Calculations on As substituting for S in a sheet of ZrS2 (under +1% of biaxial strain in its plane, 7.14% As) with PBE yield a calculated energy gap between occupied and unoccupied states of 0.000 eV.
Calculations on the (100) surface of NbWO4 (space group I-4m2) (4.0 Å film) with RPBE yield an average DOS within approximately ±0.2 eV of the Fermi level of 0.443 states/eV per atom.
Calculations on In substituting for Cd in LiCd (space group R-3m) (6.25% In) with PBEsol yield an average DOS within approximately ±0.4 eV of the Fermi level of 0.349 states/eV per atom.
With PBEsol, we obtain for zinc at the indium position in InAs (space group Pa-3, cubic) (1 out of 16) a lattice parameter along the a axis of 7.377 Å, a doped-site bond distance d_avg, averaged over the 4 nearest neighbours of 2.486 Å and a volume change per atom of -1.871 %.
Calculations on ordered W0.5Mo0.5HfS2.5Se1.5 (space group Pm, monoclinic) with PBE+D3(BJ) yield a mean separation ⟨d⟩ between molybdenum and its 6 closest neighbors of 2.478 Å and a mean separation ⟨d⟩ between hafnium and its 6 closest neighbors of 2.577 Å.
Calculations on SrCdF4 (space group R-3m, rhombohedral) with PET-MAD-S 1.6 (machine-learned potential) (remark: without LO-TO splitting) yield an ω_max(Γ) of 339 cm-1.
Calculations on Sc2TaNbO8 (space group C2) with r2SCAN yield a formation energy from the elements of -3.4 eV atom⁻¹.
In the lab, CoTe2 (Pnnm) shows a volume of 21.60 Å³/atom (diffraction). With MACE-MPA-0 (machine-learned potential), we obtain for marcasite-type CoTe2 a volume per atom of 22 Å³/atom.
With r2SCAN+D3(BJ), we obtain for a two-dimensional crystal of ordered SnS1.5Se0.5 (space group C2/m, monoclinic) (1 ML) an orientationally averaged effective hole mass (harmonic average) of 0.415 m0.
With r2SCAN, we obtain for metacinnabar (HgS) a calculated energy gap between occupied and unoccupied states of 0.000 eV.
Calculations on RuCuAl4 (space group R-3m, rhombohedral) with rev-vdW-DF2 yield an average DOS within approximately ±0.4 eV of the Fermi level of 0.392 states/eV per atom.
With PBEsol, we obtain for Co2NiPt2CuAl6 (space group Pmm2) a mean separation ⟨d⟩ between platinum and its 8 closest neighbors of 2.589 Å.